First-principles data

MoSi7Se8S7Cl in P1
functional: a learned potential, on a structure that the potential relaxed and DFT didn't
volume by a learned potential, on a structure that it relaxed and DFT didn't: 24.55 Å³ per atom
formation energy by a learned potential, on a structure that it relaxed and DFT didn't: -0.575 eV per atom
energy above rivals by a learned potential, on a structure that it relaxed and DFT didn't: 141 meV per atom

Cu3Sn in Pm-3m, #221
functional: r²SCAN
bulk modulus: 126 GPa
experiment: Cu3Sn (Pmmn): bulk modulus 113.8 GPa (ultrasonic pulse-echo)

(0001) 1T-SiTe2 surface
functional: r²SCAN+D4
surface energy: 0.13 J/m²

Cu5Si in P-62m, #189
functional: r²SCAN
shear modulus: 48 GPa
Young's modulus: 130 GPa

Mg3BeAl4Si4C9 in Cmcm, #63
functional: r²SCAN
electronic permittivity by r2SCAN: 7.27

PbI2 in Fd-3m
functional: r²SCAN+rVV10
shear modulus: 6 GPa
Young's modulus: 15 GPa
experiment: PbI2 (CdI2 type, P-3m1): shear modulus 6.59 GPa (298 K, Hill average from single-crystal constants, Brillouin scattering)

WAs6O12 in R-3
functional: r²SCAN
volume: 18.1 Å³ per atom

(110) half-Heusler LiInSn surface
functional: r²SCAN
work function: 3.78 eV

SmMgSi in I4/mmm, compare: mixture
functional: BEEF-vdW
formation energy in BEEF-vdW: -0.532 eV per atom
spread of the formation energy over BEEF-vdW's ensemble: 0.089 eV per atom
spread of the energy above the mixture of its competing phases: 29 meV per atom
share of the ensemble in which it lies below the mixture of its competing phases: 11 %

PbZrO3 in R-3, #148
functional: r²SCAN
formation energy: -2.67 eV per atom

Li4CaZn in Cmmm
functional: r²SCAN
formation energy: -0.04 eV per atom

LiNi16IrO18 in P312
functional: r²SCAN+U
shear modulus: 102 GPa
Young's modulus: 261 GPa

AgPdTe4 in P-3m1, #164
functional: rev-vdW-DF2
energy above competing phases: 25 meV/atom
states at Fermi level: 0.69 per eV per atom

K4Ge3Si16B4 in P-43n, #218
functional: r²SCAN
theoretical band gap: 1.38 eV

Zr16Ge16Sb5As2Te9 in P2
functional: r²SCAN
volume: 21.3 Å³ per atom

Zr2TiMoSi2 in P-4m2, #115
functional: r²SCAN
density: 6.15 g/cm³
energy above competing phases: -35 meV/atom
cohesive energy: 6.01 eV/atom
states at Fermi level: 0.39 per eV per atom